{"formula": "NaAuF2", "sg": "P21/m", "xc": "HISS", "remark": "doubtful: it relaxed to a cell whose proportions differ from the given one's by over 8%", "calculated band gap [eV]": 0.87}
{"formula": "tetragonal AuAg3 intermetallic", "sg": "I4/mmm", "xc": "AM05", "calculated band gap [eV]": 0.00}
{"formula": "tetragonal FeMn4 intermetallic", "sg": "I4/m", "xc": "DFT (PBEsol)", "remark": "not the ground state; doubtful", "calculated band gap [eV]": 0.00}
{"formula": "Cd5SSeTe3", "sg": "R3m", "case": "-1.6% uniaxial strain along [0001]", "xc": "r²SCAN+rVV10", "calculated band gap [eV]": 0.60}
{"formula": "cubic manganese silicide Mn3Si", "sg": "Pm-3n", "xc": "HSE06 hybrid DFT", "calculated band gap [eV]": 0.00, "measured": "Mn3Si (Fm-3m): band gap 0 eV (metallic, no gap)"}
{"formula": "orthorhombic yttrium silver gold telluride Y2AgAuTe", "sg": "Amm2", "xc": "HSE06 hybrid DFT", "calculated band gap [eV]": 0.00}
{"formula": "cubic Ge1 N2", "sg": "Pa-3", "case": "lattice parameters set to SiN2 values", "xc": "r²SCAN-L", "calculated band gap [eV]": 4.34}
{"formula": "tetragonal lithium gallium sulfide LiGaS2", "sg": "I-42d", "xc": "GW (G0W0@HSE06)", "calculated band gap [eV]": 5.09, "measured": "LiGaS2 (orthorhombic Pna21): band gap 4.15 eV (single crystal, optical absorption)"}
{"formula": "monoclinic yttrium scandium sodium oxide Y2ScNa3O6", "sg": "C2/m", "xc": "HSE06 hybrid DFT", "calculated band gap [eV]": 6.05}
{"formula": "rhombohedral indium gallium aluminum antimonide In3Ga2Al2Sb7", "sg": "R3m", "xc": "M05", "calculated band gap [eV]": 1.20}
{"formula": "SnSi11", "sg": "Pmm2", "case": "on the lattice of GeSi11", "xc": "HSE06 hybrid DFT", "calculated band gap [eV]": 0.66}
{"formula": "orthorhombic SiS2", "sg": "Ibam", "xc": "DFT-LDA", "remark": "doubtful: the k-points may have missed a band edge, or a crossing of bands", "calculated band gap [eV]": 2.70}
{"formula": "orthorhombic Zr2Fe2Al intermetallic", "sg": "Immm", "case": "uniaxially strained by -3% along [100]", "xc": "DFT-LDA", "calculated band gap [eV]": 0.00}
{"formula": "AgAlS2", "sg": "P3m1", "xc": "HSE12", "calculated band gap [eV]": 3.19, "measured": "AgAlS2 (chalcopyrite, I-42d): band gap 3.13 eV"}
{"formula": "WMoGeSi3", "sg": "P4/mmm", "xc": "MS-B86bl", "calculated band gap [eV]": 0.00}
{"formula": "trigonal Hf2 S1 Se5 Zr1", "sg": "P3m1", "case": "uniaxially strained by -1.5% along [11-20]", "xc": "r²SCAN+rVV10", "calculated band gap [eV]": 0.51}
{"formula": "monoclinic As1 Te2", "sg": "C2/m", "case": "shear strain of +3% between the [001] and [010] directions", "xc": "HSE06 hybrid DFT", "calculated band gap [eV]": 0.00}
{"formula": "orthorhombic potassium platinum telluride K2PtTe2", "sg": "Immm", "xc": "r2SCAN meta-GGA", "calculated band gap [eV]": 0.99}
{"formula": "NbGa3", "sg": "I4/mmm", "case": "+0.8% uniaxial strain along [001]", "xc": "PBEsol+DMFT", "calculated band gap [eV]": 0.00}
{"formula": "kesterite Cu2ZnSnSe4", "sg": "I-4", "case": "-0.5% (100) biaxial strain", "xc": "HSE06 hybrid DFT", "calculated band gap [eV]": 0.90, "measured": "unstrained Cu2ZnSnSe4 (tetragonal, I-4): band gap 1.0 eV"}
{"formula": "HfTa2Mo", "sg": "P4/mmm", "xc": "LDA (VWN)+SOC", "calculated band gap [eV]": 0.00}
{"formula": "hexagonal tantalum hafnium molybdenum phosphide Ta2Hf2MoP5", "sg": "P-6m2", "case": "lattice parameters set to Ta2Nb2MoP5 values", "xc": "HSE06 hybrid DFT", "calculated band gap [eV]": 0.00}
{"formula": "Heusler Co2MnGa", "sg": "Fm-3m", "case": "-1% (111) biaxial strain", "xc": "DFT (PBEsol)", "calculated band gap [eV]": 0.00, "measured": "unstrained Co2MnGa (Fm-3m): band gap 0 eV (a metal, no gap)"}
{"formula": "orthorhombic Pt2CuZn intermetallic", "sg": "Pmm2", "xc": "HSE06 hybrid DFT", "calculated band gap [eV]": 0.00}